{"compound": "CeRu2Si2", "space_group": "I4/mmm", "method": "vdW-DF2", "site-resolved spin magnetic moment of Ce [Bohr magnetons]": 0.87}
{"compound": "tetragonal CeC2", "space_group": "I4/mmm", "method": "LDA", "site-resolved spin magnetic moment of Ce [Bohr magnetons]": 0.00, "experimental value": "ordered moment 1.74 μB (for Ce, 5 K, neutron powder diffraction)"}